Compound  Space group  System  lab value  Method  Result
Ce1 Ga6 Ni1  P4/mmm  -  -  r2SCAN meta-GGA  atomic volume 18 Å^3/atom
K3 O8 P2 Sc1  P-3  -  -  r2SCAN+rVV10  E_f -2.8 eV/atom
alpha-tin(II) oxide  P4/nmm  -  -  r2SCAN+rVV10  E_exf per unit area 30.5 meV/Å²
NaSnVO4  Imma  -  -  r2SCAN meta-GGA  E_f -2.1 eV/atom
Ba1 Br6 Ca2  Pbcn  -  -  r2SCAN+rVV10  atomic volume 34 Å^3/atom
Fe1 K3 O5  I4/mcm  -  -  r2SCAN+U  E_f -1.3 eV/atom
Be3 N3 Ta1  P-6m2  -  -  DFT (PBE)  calculated density 7.41 g/cm³; ΔE vs. competing phases 30 meV atom⁻¹; cohesive energy Ec 6.07 eV/atom
Cl2 Cr1 Rb1  P4/mmm  -  -  r2SCAN meta-GGA  largest local moment 3.70 Bohr magnetons; saturation magnetization 0.00 T; magnetic energy difference ΔE = E_other − EFM (lowest-energy other order) -104 meV per magnetic atom
Cr2 Li1 O4  Pmc21  double counting: following, kelvin: 600  -  PBEsol+DMFT at 600 K, paramagnetic  paramagnetic DMFT band gap 0.5 eV; maximum persistent local magnetic moment along one axis in the paramagnetic state (DMFT) 2.8 Bohr magnetons; maximum root-mean-square z component of the instantaneous local moment in DMFT 3.02 Bohr magnetons
Ca1 O3 Re1  P21/m  -  -  r2SCAN meta-GGA  atomic volume 11 Å^3/atom
F6 Ni1 Sr1  R-3  -  F6 Ni1 Sr1 (R-3m): volume = 12.02 Å³/atom (diffraction)  r2SCAN+U  atomic volume 13 Å^3/atom
LuThAu2  Amm2  -  -  r2SCAN meta-GGA  net magnetic moment μ 0.0 μ_B/atom